{"compound": "Si3As3N", "space_group": "P63/m", "system": "(0001) surface, 9.6 Å film", "method": "HSE06@PBE", "electron affinity [eV]": 3.89}
{"compound": "HfCoNiSi2", "space_group": "I-4m2", "method": "PBE+rVV10L", "electronic density of states near the Fermi level (within about 0.2 eV) [states/eV per atom]": 0.746}
{"compound": "IrPdGe", "space_group": "P4/nmm", "system": "In substituting for Pd, 1 in 8", "method": "optB86b-vdW", "electronic density of states near the Fermi level (within about 0.4 eV) [states/eV per atom]": 0.515}
{"compound": "In7N2P5", "space_group": "Cm", "system": "substitutional Ge on the P site (Ge_P) (site 2 of 5), 10% Ge doping", "method": "DFT (PBE)", "calculated energy separation between the highest filled and lowest empty states [eV]": 0.000}
{"compound": "layered perovskite Sr2VO4", "measured": "Sr2VO4 (I4/mmm): band gap 0.2 eV (film, optical conductivity)", "method": "HSE06 hybrid DFT", "calculated E_gap [eV]": 0.00}
{"compound": "LaNiBN", "space_group": "P4/nmm", "system": "(100) slab, 7.5 Å thick film", "method": "DFT (PBE)", "electronic density of states near the Fermi level (within about 0.2 eV) [states/eV per atom]": 0.519}
{"compound": "Zn2Ti3O8", "space_group": "R-3m", "system": "neutral Zn-on-Ti antisite (Zn_Ti), 26 atoms/cell", "method": "DFT (PBEsol)", "mean radial displacement of the defect's first coordination shell (positive outward) [Å]": 0.077, "largest displacement of a host atom [Å]": 0.185}
{"compound": "LaRh2B2C", "space_group": "I4/mmm", "measured": "a = 3.896, c = 10.247 Å (polycrystal, powder X-ray diffraction)", "method": "DFT (PBEsol)", "a-axis lattice constant [Å]": 3.851, "cell parameter along the c axis [Å]": 10.26}
{"compound": "PbSnO2", "space_group": "P4mm", "method": "MACE-MPA-0 (machine-learned potential)", "remark": "doubtful: it includes the strain energy of another functional's geometry", "formation energy from the elements [eV per atom]": -1.34}
{"compound": "IrCoGeSi", "space_group": "P2_1", "system": "(100) slab, 9.4 Å thick film", "method": "DFT (PBE)", "surface energy per unit area [J/m^2]": 1.16}
{"compound": "ScInAlN3", "space_group": "Imm2", "method": "DFT (PBE)", "a-axis lattice constant [Å]": 3.127, "cell parameter along the b axis [Å]": 4.529, "cell parameter along the c axis [Å]": 9.403, "D_calc [g cm⁻³]": 5.706, "average distance from each atom to its closest neighbor [Å]": 2.141, "average bond length from Sc to its 6 closest atoms [Å]": 2.251}
{"compound": "alpha-Sn", "measured": "volume 34.19 Å³/atom (diffraction)", "method": "DFT (PBE)", "volume per atom [Å^3/atom]": 36.9}